cubic ReRuTa2 (No. 225) by r2SCAN -> crystallographic density Dx 16.93 g/cm³, ΔE vs. competing phases 32 meV atom⁻¹, crystal binding energy relative to isolated atoms 7.81 eV/atom, DOS(EF) 0.64 per eV per atom
orthorhombic SbTe3Y4 (No. 65), (201) slab by r2SCAN -> surface formation energy 0.43 J m⁻²
Ba3Pd2Zn3 (Cmcm) by PBEsol -> bulk elastic modulus 38 GPa
orthorhombic Sb2Tc (No. 58) by r2SCAN -> formation energy per atom -0.06 eV/atom
monoclinic As3Ge2Si (No. 12) by r2SCAN -> mean atomic volume 24.7 A^3/atom
HfTa2C2 (Immm) by PBEsol -> formation energy per atom -0.74 eV/atom
Cr2GeO6 (P42/mnm) by r2SCAN -> max. atomic moment 1.80 Bohr magnetons, saturation magnetic polarisation Js 0.55 T, energy of the lowest non-ferromagnetic order relative to the ferromagnetic state 31 meV per magnetic atom
monoclinic Cd3CsSn2 (No. 12) by r2SCAN -> crystallographic density Dx 6.30 g/cm³, ΔE vs. competing phases 35 meV atom⁻¹, crystal binding energy relative to isolated atoms 1.86 eV/atom, DOS(EF) 0.24 per eV per atom
orthorhombic F7NbOSe (No. 62), (110) slab by r²SCAN+rVV10 -> surface formation energy 0.17 J m⁻²
monoclinic C2Nb5 (No. 15), (100) slab by LDA -> surface formation energy 2.77 J m⁻²
orthorhombic Bi16Mg7O48Pd (No. 69) by r²SCANh -> mean atomic volume 12.7 A^3/atom
W3MoSe8 (P-6m2) by r2SCAN -> electronic part of the relative permittivity at the r²SCAN level 12.00
orthorhombic GdTe6Th (No. 38) by r²SCAN+rVV10 -> shear elastic modulus 24 GPa, Young's modulus 61 GPa
monoclinic GaInTe3 (No. 9) by HSE06 -> calculated electronic band gap 1.41 eV
orthorhombic CdCsLaSe3 (No. 63) by QSGW with the vertex -> vertex-corrected QSGW band gap 3.86 eV, minimum direct band gap from QSGW with vertex corrections 3.86 eV
orthorhombic Rh3Te2 (No. 63), (110) slab by r2SCAN -> WF 4.67 eV
tetragonal As4MgSn2Zn (No. 82) by derived from HSE06, and from the study of doping limits (r²SCAN+rVV10, against HSE06's band edges) -> separation of the n-type and p-type Fermi-level pinning energies 1.00 eV
tetragonal Co7Ga16Ti6 (No. 139), (001) slab by r2SCAN -> surface formation energy 1.55 J m⁻²
Gd7Sc8OsO16 (R3m) by r2SCAN (remark: the magnetic order is undecided) -> max. atomic moment 6.87 Bohr magnetons, saturation magnetic polarisation Js 0.00 T
NiAs-type VP (P63/mmc) by r2SCAN -> mean atomic volume 14.0 A^3/atom [measured: volume = 13.62 Å³/atom (diffraction)]
Ho2Cu2Zn (P4/mbm), (201) surface by r2SCAN -> WF 3.58 eV
AgTa3O8 (Ibam) by r2SCAN (remark: without LO-TO splitting) -> highest optical phonon frequency at Γ 862 1/cm
TiWSi (P-62m), (30-31) surface by r2SCAN -> surface formation energy 2.57 J m⁻²
triclinic AlN7O2Si5Sr (No. 1) by r2SCAN -> magnetization M 0.00 μB per atom
orthorhombic GaSiTa3 (No. 26), (121) slab, slab: large by r2SCAN -> r2SCAN-calculated hydrogen adsorption energy ΔE_H -1.23 eV, OH adsorption energy (r2SCAN) -2.197 eV, E_ads(H) − E_ads(OH) (r²SCAN) 0.97 eV
monoclinic HfO3Tl2 (No. 11), Al interstitial (Al(i)) by a hydrogen-like model (on r²SCAN+rVV10's band mass) (remark: a hydrogen-like estimate) -> HSE06 donor ionization energy 0.01 eV, distance of the deepest charge transition level from the closer band edge, calculated with HSE06 0.09 eV
full-Heusler Co2GeMn by r2SCAN -> shear elastic modulus 108 GPa, Young's modulus 277 GPa
CaGaN (P4/nmm) by r2SCAN -> bulk elastic modulus 84 GPa
Cd2Si2As3P (C2), neutral Cd vacancy, Cd-rich by r²SCAN+rVV10 -> E_form 2.42 eV
Mg4ZnO5 (I4/m) by derived from HSE06, and from the study of self-trapping (r²SCAN+rVV10, with the carrier's self-interaction removed), with any spin-orbit correction -> calculated Eg (incl. any SOC shift) − STH level depth 4.11 eV
tetragonal Cu2GaInTe4 (No. 82) by r²SCAN+rVV10 -> formation energy per atom -0.32 eV/atom
β-GaLiO2 by an optimally tuned hybrid (PBE-based) -> tuned short-range exact-exchange mixing parameter 30.4 %, Wannier spread Ω of the orbital used for tuning 0.94 Å²